Si3CSn2 (Imm2) was studied in rVV10 (remark: doubtful: it includes the strain energy of another functional's geometry), where its ΔHf equals 0.51 eV atom⁻¹.
Ti2CuPdAl2 (C2/m) was studied in r²SCAN, where its electronic density of states near the Fermi level (within about 0.2 eV) equals 0.574 states/eV per atom, its spin polarization near the Fermi level equals 7.57 % and its maximum atom-resolved spin moment equals 1.068 μ_B.
Within GGA-PBEsol, InFeF6 (P-1) (remark: doubtful: the result may have an error that comes from the set-up or the analysis) is found to have a maximum atom-resolved spin moment of 4.039 μ_B.
Within r²SCAN, Pb5SSe4 (I4/mmm) is found to have a computed minimum vertical band gap of 0.644 eV.
A15 V3Sb was studied in r²SCAN+SOC, where its ΔHf equals -0.28 eV atom⁻¹.
Al4P3Sb (R3m) (uniaxial [0001] strain of +1.2%) was studied in r²SCAN, where its V/N equals 22.7 A^3/atom.
TiNbNi2Zn2 (P-3m1) (at 20 GPa) was studied in rVV10, where its V/N equals 12.6 A^3/atom.
Within r²SCAN, BaScGeF (P4/nmm) ((110) in-plane biaxial strain of -1%) is found to have an a-axis length of 4.661 angstrom, a lattice parameter c of 9.207 angstrom, a density of 4.550 g cm⁻³, a mean distance to the closest neighbouring atom of 2.695 angstrom, a shortest F nearest-neighbour distance of 2.676 angstrom and a maximum first-shell F–neighbour separation r_max of 2.676 angstrom.
Within DFT-LDA, Mg2CdO3 (P-3m1) is found to have a V/N of 10.3 A^3/atom.
HfNbN2 (Pmma) was studied in HSE, where its lowest optical phonon frequency at Γ (imaginary shown as negative) equals 132.8 cm^-1.
Y2Se3 (C2/m) (+3% biaxial strain parallel to (001), zero out-of-plane strain) was studied in r²SCAN, where its E_strained − E_unstrained equals 16.94 meV/atom and its average in-plane stress (tensile positive) equals 2.919 GPa.
Within r²SCAN, CsRbLa2O4 (P-6m2) (+3% biaxial strain parallel to (0001), zero out-of-plane strain) is found to have a computed minimum vertical band gap of 3.575 eV.
Within GGA-PBEsol, CsRbPbZn2S4 (Cm) is found to have a directional harmonic mean hole mass ⟨1/mh*⟩⁻¹ of 1.135 mₑ, an arithmetic mean of the Voigt and Reuss shear moduli of 17.65 GPa, an isotropic Young's modulus in the Voigt–Reuss–Hill (VRH) scheme of 44.36 GPa, a maximum zone-centre vibrational frequency of the computational cell of 319.1 cm^-1, an energy relative to the composition-weighted average of Cs2PbZn2S4 and Rb2PbZn2S4 in their C2/m forms of 1.935 meV/atom and a Voigt-Reuss-Hill Poisson ratio ν_VRH of 0.256.
CaRhAs (P-6m2) was studied in SevenNet-l3i5 (machine-learned potential), where its arithmetic mean of the Voigt and Reuss shear moduli equals 19.68 GPa, its isotropic Young's modulus in the Voigt–Reuss–Hill (VRH) scheme equals 54.59 GPa, its elastic modulus C11 equals 163.3 GPa, its elastic modulus C12 equals 140.7 GPa, its elastic modulus C13 equals 53.54 GPa and its elastic modulus C33 equals 63.89 GPa.
Within PBEsol+DMFT, Nb3MoRu2 (P4/mmm) is found to have a largest long-lived d-shell local moment in the paramagnetic state of 0.136 μ_B, a maximum short-time (τ = 0) d-shell moment of 1.718 μ_B and a mass enhancement factor of 1.166.
LiScCuAl (F-43m) was studied in HSE (remark: without LO-TO splitting), where its highest optical phonon frequency at Γ equals 418 cm^-1.
Within r²SCAN+D3(BJ)-ATM, PdF4 (Fdd2) ((001) in-plane biaxial strain of +2.4%) is found to have a computed minimum vertical band gap of 1.280 eV.
Mg2Hg2ZnS5 (R3m) (-2.25% biaxial strain parallel to (11-20), zero out-of-plane strain) was studied in r²SCAN, where its E_strained − E_unstrained equals 10.80 meV/atom and its average in-plane stress (tensile positive) equals -3.442 GPa.
Within MS0, KTlIn2F4 (Pm) is found to have a ΔHf of -1.92 eV atom⁻¹.
Within r²SCAN, AlAsO4 (Cmcm) is found to have a V/N of 10.5 A^3/atom. Experimentally, AlAsO4 (P3121) has a volume of 13.61 Å³/atom (173 K, diffraction).
Within GGA-PBEsol, SrAl2S2Se2 (Cccm) is found to have a directional harmonic mean hole mass ⟨1/mh*⟩⁻¹ of 0.744 mₑ, an arithmetic mean of the Voigt and Reuss shear moduli of 22.76 GPa, an isotropic Young's modulus in the Voigt–Reuss–Hill (VRH) scheme of 56.74 GPa, a maximum zone-centre vibrational frequency of the computational cell of 473.6 cm^-1, a Voigt-Reuss-Hill Poisson ratio ν_VRH of 0.246 and a longitudinal sound speed in the polycrystalline material of 4.380 km s⁻¹.
Sn6S3TeSe2 (Cm) was studied in BLYP (remark: doubtful: it relaxed to a cell whose proportions differ from the given one's by over 8%), where its average electron effective mass equals 0.25 mₑ.
Ca5Se4Te (I4/m) was studied in r²SCAN, where its lowest optical phonon frequency at Γ (imaginary shown as negative) equals 79.48 cm^-1, its mean high-frequency relative permittivity equals 5.260, its zero-frequency electronic refractive index (directional average) equals 2.293 and its double refraction (ne − no) equals -0.001.
Within mBEEF, BaSr2CaSe4 (P2/m) (uniaxial [100] strain of -2%) is found to have an E_strained − E_unstrained of 2.842 meV/atom and an applied uniaxial stress (σ > 0 for tension) of -1.314 GPa.